DFT results

Ti2Co2Ga (Immm) by r²SCAN → principal EFG component Vzz at the Ti site 0.85 ×10²¹ V/m², EFG asymmetry parameter η at the Ti site 0.88, magnitude of e²qQ/h at the Ti site 5.06 MHz, highest-frequency Ti NQR line 0.994 MHz, principal EFG component Vzz at the Co site 5.88 ×10²¹ V/m², EFG asymmetry parameter η at the Co site 0.02
Y5CS5 (C2/m) by r²SCAN → cell volume per atom 22.1 Å³/atom
AlCrV2O6 (R3) by r²SCAN+U → elastic constant C11 380 GPa, elastic constant C12 178 GPa, elastic constant C13 156 GPa, elastic constant C33 358 GPa, elastic constant C44 88.2 GPa, elastic constant C14 -0.8 GPa
CsNaH2 (cesium sodium hydride) (P4/nmm) by r²SCAN → bandgap pressure coefficient αP 74.2 meV/GPa, theoretical volumetric deformation potential of the energy gap -1.04 eV, theoretical slope of the minimum direct gap vs. ln(V/V0) 0.06 eV, bulk modulus 14.0 GPa
As2O3 (P2_1) by HSE06 → theoretical bandgap 4.61 eV; vs experimental value: As2O3 (phase not stated): band gap = 4.0 eV (approximate value)
CrFe2Rh3 (Cmmm) by r²SCAN → mean Bader charge on chromium atoms 0.89 e, mean Bader charge on iron atoms 0.68 e, mean Bader charge on rhodium atoms -0.75 e
Na2MnUN4 (sodium manganese uranium nitride) (P2/m) by r²SCAN → convex hull distance ΔE_hull 9 meV/atom, cohesive energy 4.58 eV atom⁻¹, density ρ 6.59 g/cc, SOC-corrected formation energy -0.858 eV atom⁻¹
HgCd(SCN)4 (I-4) by r²SCAN → electronic band gap at the r2SCAN level without SOC 2.85 eV; vs experimental value: band gap = 3.27 eV
AlSnIrO6 (aluminum tin iridium oxide) (P-31c) by r²SCAN → convex hull distance ΔE_hull 84 meV/atom, cohesive energy 5.24 eV atom⁻¹, density ρ 7.64 g/cc, SOC-corrected formation energy -1.804 eV atom⁻¹
La6CBi2N (Fm-3m) by r²SCAN+rVV10 → interband imaginary permittivity ε″ at 0.5 eV 8.2, interband imaginary permittivity ε″ at 0.75 eV 38, interband imaginary permittivity ε″ at 1 eV 21, interband imaginary permittivity ε″ at 1.25 eV 9.1, interband imaginary permittivity ε″ at 1.5 eV 9.0, interband imaginary permittivity ε″ at 2 eV 6.4
CsMgScF6 (cesium magnesium scandium fluoride) (Imma) by r²SCAN → energy separation ΔE to the next valence band 0.00 eV
ScNiAu2 (I-4m2) by r²SCAN → mean Bader atomic volume of scandium 9.8 Å3, mean Bader atomic volume of nickel 13.5 Å3, mean Bader atomic volume of gold 20.3 Å3
CoAl4B2O10 (P2_1/c) by r²SCAN+U → elastic constant C44 138 GPa, elastic constant C55 138 GPa, elastic constant C66 149 GPa, elastic constant C15 6.1 GPa, elastic constant C25 -8.1 GPa, elastic constant C35 -13.7 GPa
LiOsWO6 (lithium osmium tungsten oxide) (P4_2nm) by r²SCAN → average electron effective mass 2.20 m_0
CsWO2F3 (Imma) by HSE06 → theoretical direct gap Eg^dir 5.81 eV, theoretical fundamental gap including spin–orbit effects 5.64 eV, theoretical smallest direct gap including spin–orbit coupling (SOC) 5.67 eV
Hf4Ta2Zn3C3 (hafnium tantalum zinc carbide) (C2/c) by r²SCAN → mean Bader atomic volume of hafnium 13.9 Å3, mean Bader atomic volume of tantalum 14.5 Å3, mean Bader atomic volume of zinc 20.9 Å3, mean Bader atomic volume of carbon 12.8 Å3
BaSrCo2O6 (barium strontium cobalt oxide) (P-6m2) by r²SCAN+U → density ρ 5.77 g/cc
LuBiSe3 (lutetium bismuth selenide) (R3m) by r²SCAN+rVV10 → cell volume per atom 27.7 Å³/atom
CeFe2Si2 (I4/mmm) by r²SCAN → 450 nm reflectance 45 %, 550 nm reflectance 47 %, 633 nm reflectance 49 %, 650 nm reflectance 50 %
AgAlSe2 (silver aluminum selenide) (R-3m) by r²SCAN → cell volume per atom 23.2 Å³/atom; vs experimental value: AgAlSe2 (I-42d): volume = 23.83 Å³/atom (diffraction)
TaRhGa2 intermetallic (P4/mmm) by r²SCAN → cell volume per atom 14.9 Å³/atom
In2Te3 (C2/m) by r²SCAN+rVV10 → hole eff. mass (b direction) 0.28 m_0, hole effective mass at 19° from [101] 0.60 m_0, hole effective mass at 2° from [10−1] 1.9 m_0; vs experimental value: In2Te3 (α, F-43m): hole mass = 1.23 m_e
GaNb4Te8 (gallium niobium telluride) (R3m) by r²SCAN+rVV10 → formation enthalpy -0.54 eV atom⁻¹
Sr2GaGeTe5 (Cmc21) by r²SCAN+rVV10 → formation enthalpy -0.98 eV atom⁻¹